PdAsSe [P2<sub>1</sub>/c, no. 14] by DFT (r2SCAN) -> cell volume per atom 19.9 Å³ per atom; vs lab value: PdAsSe (P213): volume = 18.87 Å³/atom (diffraction)